First-principles data

| compound | space group | case | method | cell volume per atom [Å³/atom] | experiment |
|---|---|---|---|---|---|
| tetragonal intermetallic NpCu$_4$Al$_8$ | No. 139 | +3% biaxial strain in the (001) plane | PBEsol | 15 | - |
| hexagonal intermetallic TiZnAl | No. 194 | - | PBEsol | 15 | - |
| orthorhombic LiAgIn$_2$Se$_4$ (lithium silver indium selenide) | No. 42 | - | SevenNet-0 (machine-learned potential) | 28 | - |
| rhombohedral Cd$_2$S$_4$Se$_3$Zn$_5$ | No. 160 | - | PBEsol | 22 | - |
| hexagonal AuC$_2$GeHf$_4$ | No. 187 | - | r2SCAN | 16 | - |
| beta-Nb2C | P-31m | - | PET-OMat-S (machine-learned potential) | 14 | - |
| tetragonal YbNi$_2$Ge$_2$ (ytterbium nickel germanide) | No. 139 | - | PBEsol | 16 | - |
| tetragonal intermetallic Ni$_3$Cu$_5$ | No. 99 | +2% uniaxial strain along [110] | r2SCAN | 11 | - |
| Hf2ZrCr3N6 | P-62m | - | PBEsol | 10 | - |
| ZnAl2Se2S2 | P-4 | - | HSE06 | 23 | - |
| Na2SiSe3 | Cmc21 | +0.5% biaxial strain in the (001) plane | PET-OMat-S+D3(BJ) (machine-learned potential) | 27 | - |
| tetragonal intermetallic Ba$_2$Au$_4$Zn$_3$Ga | No. 115 | - | PBEsol | 22 | - |
| monoclinic Ga$_2$AlP$_3$ (gallium aluminum phosphide) | No. 8 | Cm order with 50% unlike pairs | PET-OMat-S (machine-learned potential) | 21 | - |
| CaIrO3 | P6322 | at 4 GPa | LDA | 13 | CaIrO3 (Cmcm) at ambient pressure: volume 11.31 Å³/atom (205 K, diffraction) |
| trigonal intermetallic SrScAg$_2$Ga$_2$ | No. 164 | - | r2SCAN-L | 22 | - |
| rhombohedral C$_4$Hf$_5$O | No. 166 | -3% uniaxial strain along [11-20] | r2SCAN | 12 | - |